## CoFeBi2O8 [Cmmm], +1.5% biaxial strain in the (100) plane
optPBE-vdW results
remark: doubtful: the result may owe much to the strain of another method's geometry
highest spin moment of any atom: 1.797 μB

## hexagonal CuS
GGA-PBEsol results
E_f: -0.24 eV per atom
measured: formation enthalpy = -53.1 kJ/mol, or -0.275 eV/atom (covellite, 298.15 K)

## C₁₄H₁₄Br₂N₂OZn [P1̄]
DFT-LDA results
remark: doubtful
electron band mass: 5.60 m_0

## Pb₃ZrTiSnO₉ [Cm], -1.5% equibiaxial strain in (010), other strain components zero
r²SCAN results
remark: doubtful
electron band mass: 0.41 m_0

## C₂₀H₈N₂S₄ [P2₁], at p = 1.5 GPa
rVV10 results
remark: doubtful
electron band mass: 7.71 m_0

## Ag₃GeF₇ [R3m], uniaxially strained by -3% along [112̄0]
r²SCAN results
theoretical band gap: 1.16 eV

## In₃GaAs₂Sb₂ [Pmm2]
PET-MAD-S 1.6 (machine-learned potential) results
remark: without LO-TO splitting
ω_max(Γ): 227 1/cm

## HfTa₂C [Cmmm]
HSE results
theoretical band gap: 0.00 eV

## CuCo₃Au₃In₃ [P3m1]
PET-OMat-S (machine-learned potential) results
G_VRH: 18.32 GPa
isotropic Young's modulus in the Voigt–Reuss–Hill (VRH) scheme: 51.77 GPa
c11: 135.1 GPa
c12: 110.3 GPa
c13: 57.55 GPa
c33: 173.7 GPa

## Li2SiWO6 [R-3], R-3 order with 100% unlike pairs
vdW-DF-C09 results
remark: doubtful: it includes the strain energy of another functional's geometry
E_f: -2.51 eV per atom

## AlGaTe₂ [Cm]
r2SCAN+D3(BJ) results
remark: doubtful
electron band mass: 0.28 m_0

## YTa7O19 [P-6c2], +1.5% biaxial strain in the (0001) plane, other dimensions held
r²SCAN results
E(ε) − E(0): 8.540 meV atom⁻¹
mean biaxial stress (tension positive): 7.091 GPa

## Ni₂CuSb [P4/mmm]
GGA-PBEsol results
Debye temperature (elastic): 348.0 K

## CsVCl₆ [C2/m]
r²SCAN results
energy per atom referenced to the R3̄m structure: 0.83 meV atom⁻¹

## Rb₂PbTe₂ [Ibam], biaxial ε∥ = -0.75%, (001) plane
r²SCAN results
hole conductivity effective mass (directional harmonic mean): 1.621 m_0
E(ε) − E(0): 0.493 meV atom⁻¹
mean biaxial stress (tension positive): -0.219 GPa

## SiGe₃N₄O₂ [P1], +4.5% equibiaxial strain in (001), other strain components zero
GGA-PBEsol results
remark: doubtful: two programs disagree under PBEsol
E(ε) − E(0): 42.05 meV atom⁻¹

## Au₄Ga₃Bi₃ [P3m1], biaxial ε∥ = +1%, (0001) plane
r²SCAN results
volume: 23.7 Å^3/atom

## RuOCl₂ [Immm], at p = 6 GPa
r2SCAN+D3(BJ) results
volume: 16.2 Å^3/atom

## Ti₃Rh₆SnPb₂ [Immm]
GGA-PBEsol results
volume: 15.7 Å^3/atom

## Cu₅AgP [P4/mmm]
GGA-PBEsol results
density of electronic states g(E) within roughly 0.2 eV on either side of the Fermi level: 0.338 states/eV per atom

## GaAsS₄ [I4̄]
GGA-PBEsol results
mass density: 3.247 g/cm³
mean nearest-neighbour (NN) spacing: 2.206 Å
a-axis lattice constant: 5.547 Å
cell parameter along the c axis: 9.070 Å
mean bond length between the Ga site and its 4 nearest neighbours: 2.288 Å

## ScNb₃Co₈ [R3m]
r²SCAN results
remark: doubtful: a missing or small moment may come from starting with too little spin, or none
density of electronic states g(E) within roughly 0.4 eV on either side of the Fermi level: 1.311 states/eV per atom

## TaMo2 [Fd-3m], on the lattice of TaV2
r²SCAN results
density of electronic states g(E) within roughly 0.2 eV on either side of the Fermi level: 0.980 states/eV per atom
G_VRH: 71.85 GPa
isotropic Young's modulus in the Voigt–Reuss–Hill (VRH) scheme: 203.3 GPa
c11: 464.3 GPa
c12: 362.1 GPa
c44: 90.30 GPa

## orthorhombic Cd₂SnO₄
r²SCAN results
a-axis lattice constant: 5.606 Å
length of lattice vector b: 9.967 Å
cell parameter along the c axis: 3.209 Å
mass density: 7.548 g/cm³
mean nearest-neighbour (NN) spacing: 2.134 Å
measured: a = 5.546, b = 9.888, c = 3.193 Å (diffraction, on the paper's own axes)